DFT results

According to PBE, the sodium beryllium arsenide NaBeAs [#194] has a formation enthalpy of -0.39 eV atom⁻¹. According to PBE, NiAs-type CrSb [#194] has a net magnetization of 1.40 Bohr magnetons per atom. According to MS2, ordered CuS0.75Se0.25 [#156] has a DOS within ~0.2 eV of EF of 0.829 states/eV per atom. According to PBE+D3(BJ), L10 AuAg [#123] has a DOS within ~0.2 eV of EF of 0.262 states/eV per atom and an average vF of 12.64 10⁵ m/s. At the PBEsol level, Pb2ZrGeO6 [Amm2] shows a formation enthalpy of -1.99 eV atom⁻¹. At the r²SCAN level, Sb2Te3 [#166] (at a pressure of 2 GPa) shows a computed E_gap of 0.00 eV. In the lab, Sb2Te3 (layered quintuple-layer structure, R-3m) at ambient pressure shows a band gap of 0.2 eV (scanning tunneling spectroscopy). According to r²SCAN, RhPt intermetallic [#166] ((0001)-plane biaxial strain: +1.6%) has a DOS within ~0.2 eV of EF of 1.628 states/eV per atom, an average vF of 4.384 10⁵ m/s and a direction-averaged in-plane stress σip (positive for tension) of 6.771 GPa. At the PBE level, the sodium yttrium oxide NaYO2 [#141] (remark: doubtful; without LO-TO splitting) shows a highest Γ-point phonon frequency of 404 cm⁻¹. At the PBEsol level, MnFe2Ni9 [P4/mmm] (+0.75% biaxial strain in the (001) plane) shows a strain along the (001) plane normal of -0.850 %. According to r²SCAN, the tungsten molybdenum nitride W2Mo5N7 [#187] ((0001)-plane biaxial strain: +1%) has an atomic volume of 10.3 Å³ per atom. According to PBEsol, Ba3ZrTi2O9 [P4mm] (at 15 GPa) has an atomic volume of 12.3 Å³ per atom. According to HSE06, rock-salt PbSe has a computed min. direct gap of 0.677 eV. Experiment gives it a smallest direct gap of 0.29 eV (rocksalt, 300 K, direct). According to MACE-MPA-0+D3(BJ) (machine-learned potential), BaSrHfZrO6 [P2/m] (at 2 GPa) has an atomic volume of 14.3 Å³ per atom. According to B3PW91, MoSeTe [#186] ((0001)-plane biaxial strain: +0.5%) has a computed min. direct gap of 2.203 eV. According to PBEsol, the strontium aluminum tin oxide SrAl2SnO6 [#123] has a formation enthalpy of -2.40 eV atom⁻¹. At the PBE level, PbCrO2 [P4/mmm] shows a formation enthalpy of -1.20 eV atom⁻¹. According to PBEsol, ordered In0.5Ga0.5P [#156] ((0001)-plane biaxial strain: -1.6%) has an atomic volume of 22.1 Å³ per atom. At the LDA level, Cu3As [I-43d] shows an a of 9.417 Å, a ρ of 8.450 g/cm^3, a mean NN distance of 2.376 Å, a minimum first-shell distance around As of 2.376 Å and a d_max from As to its first coordination shell of 2.533 Å. Experimentally, Cu3As (I-43d) has a = 9.62 Å (domeykite) and a density of 8 g/cm³ (cubic). At the PET-OMat-S (machine-learned potential) level, ScB3N4 [Pmm2] (remark: doubtful: it includes the strain energy of another functional's geometry) shows a formation enthalpy of -0.51 eV atom⁻¹. According to LDA, As2STe2 [#160] has an atomic volume of 23.8 Å³ per atom. At the SevenNet-0 (machine-learned potential) level, Hf3Al3C5 [P63/mmc] shows a formation enthalpy of -0.65 eV atom⁻¹. According to HSE06@PBE, M'-YTaO4 [#13] (ε_biax = +3% in the (100) plane, all other strains zero) has a computed min. direct gap of 6.283 eV. Experiment gives unstrained YTaO4 (C2/c) an optical gap of 5.0 eV (single crystal, absorption edge from Tauc plots of polarized transmittance). At the PBE level, AuSn [R-3m] shows a DOS within ~0.2 eV of EF of 0.444 states/eV per atom, an average vF of 12.96 10⁵ m/s and an energy per atom referenced to the P63/mmc structure of 59.82 meV/atom. At the PET-MAD-S 1.6 (machine-learned potential) level, arsenopyrite-type RuSbS (uniaxially strained by +0.75% along [010]) shows an atomic volume of 18.6 Å³ per atom.